Computed values

At the PET-OMAD-S (machine-learned potential) level, β-tridymite silicon dioxide (space group P6₃/mmc) ((112̄0) plane strained biaxially by -3%) shows an average volume per atom of 16.6 A^3/atom. As measured, unstrained SiO2 (P63/mmc) has a volume of 15.23 Å³/atom (diffraction). At the optB88-vdW level, paraguanajuatite (bismuth(III) selenide) (external pressure of 6 GPa) shows an average volume per atom of 26.4 A^3/atom. In the lab, Bi2Se3 (R-3m) at ambient pressure shows a volume of 28.38 Å³/atom (diffraction). At the MACE-MPA-0 (machine-learned potential) level, NbHf₂N₃ (space group I4/mmm) shows an average volume per atom of 11.5 A^3/atom. At the PBE+D3(BJ) level, GaInSe₂ (space group R3m) shows an average volume per atom of 26.8 A^3/atom.